Computed values

## intermetallic Au₃AgSn₄ (#10)
PET-OMat-S (machine-learned potential) results
atomic volume: 24.0 A^3/atom

## Sc2GaAlO6 (P-6m2), at 12 GPa
RPBE results
harmonic mean of the directional hole effective masses: 1.099 m_e

## GeSi7C8 (P3m1), -2.25% uniaxial strain along [0001], other dimensions held
GFN1-xTB (tight binding) results
calculated minimum direct energy gap: 3.122 eV

## PbAsO₃ (#225), at 2 GPa
GGA-PBEsol results
min. optical phonon freq. at Γ (imag. as negative): -142.4 cm^-1

## silver copper antimonide AgCu₂Sb (#166), at 4.5 GPa
r²SCAN results
atomic volume: 15.9 A^3/atom

## manganese telluride Mn₂Te₃ (#167)
GGA-PBEsol results
D(E) averaged from about 0.2 eV below to about 0.2 eV above EF: 0.742 states/eV per atom
largest local spin magnetic moment μ_spin: 2.771 μ_B

## Sc6SSe4Te4, sheet
LAK results
remark: doubtful
electron affinity: 4.82 eV

## H₂SeO₃ (#1), at 6 GPa
PBEsol+D3(BJ) results
atomic volume: 8.5 A^3/atom

## Sc4InAlN6 (C2/m)
r²SCAN results
static dielectric constant: 43.1

## lead aluminum tin oxide PbAl₂SnO₆ (#123)
PET-OMat-S (machine-learned potential) results
C11: 213.7 GPa
C12: 166.9 GPa
C13: 110.7 GPa
C33: 281.0 GPa
C44: -6.32 GPa

## spinel cobaltosic oxide
GGA-PBE results
atomic volume: 9.5 A^3/atom
observed: volume = 9.37 Å³/atom (diffraction)

## cadmium zinc oxide CdZnO₂ (#160), on the lattice of MgZnO2
GGA-PBEsol results
min. optical phonon freq. at Γ (imag. as negative): -44.66 cm^-1

## hcp copper (#194)
PBE+D3(BJ) results
atomic volume: 11.3 A^3/atom
observed: Cu (Fm-3m): volume = 11.81 Å³/atom (diffraction)

## zinc tin diarsenide (ZnSnAs₂) (#115)
PET-OMat-S (machine-learned potential) results
ΔE relative to P3m1: -36.68 meV per atom

## vacancy-ordered double perovskite Cs2SnCl6 (Fm-3m), -1.5% biaxial strain in the (001) plane
AM05 results
calculated electronic band gap: 2.75 eV
observed: unstrained Cs2SnCl6 (Fm-3m): optical gap = 4.53 eV (powder, diffuse reflectance)

## In2AlSbAs2 (P3m1)
PET-OMAD-S (machine-learned potential) results
remark: without LO-TO splitting
highest phonon wavenumber at q = 0 (without LO–TO splitting): 340 cm^-1